Computed values

We ran r2SCAN on Fe5V3 in Cmmm and found that its ΔHf is -0.1 eV atom⁻¹.
We ran r2SCAN on Ba2PO3N in Pnma and found that its ΔHf is -2.6 eV atom⁻¹.
We ran r2SCAN on Pt4Fe3Nb2 in C2/m and found that its ΔHf is -0.4 eV atom⁻¹.
When PaScBa2O6 in Fm-3m is calculated with r2SCAN, the ΔHf is -3.6 eV atom⁻¹.
We ran r2SCAN on AlPd5Y3 in Imma and found that its ΔHf is -0.9 eV atom⁻¹.
When Mg5Pd6Sn in Cmmm is calculated with r2SCAN, the ΔHf is -0.7 eV atom⁻¹.
When Ti2Ga in P63/mmc is calculated with r2SCAN, the ΔHf is -0.5 eV atom⁻¹. When Ti2Ga (P63/mmc) is measured, the formation enthalpy is -117 kJ/mol (powder, 298 K, direct synthesis calorimetry).
When BiRh4Sc3 in R-3m is calculated with r2SCAN, the ΔHf is -0.8 eV atom⁻¹.
When TlNiCrCl6 in P312 is calculated with r2SCAN+U+rVV10, the ΔHf is -1.2 eV atom⁻¹.
We ran r2SCAN on CuNiYLa in Amm2 and found that its ΔHf is -0.2 eV atom⁻¹.
When BiTbBr6 in C2 is calculated with r2SCAN+rVV10, the ΔHf is -1.5 eV atom⁻¹.
When V2Ta2GaSe8 in Imm2 is calculated with r2SCAN, the ΔHf is -0.9 eV atom⁻¹.
When UCe3Rb4Te8 in R-3m is calculated with r2SCAN+rVV10, the ΔHf is -1.6 eV atom⁻¹.
We ran r2SCAN on GaNiV2 in P4/mmm and found that its ΔHf is -0.3 eV atom⁻¹.
We ran r2SCAN+rVV10 on C12H9ClN2O in P-1 and found that its ΔHf is -0.1 eV atom⁻¹.
We ran r2SCAN on Cu10ScLa in Pmmm and found that its ΔHf is -0.1 eV atom⁻¹.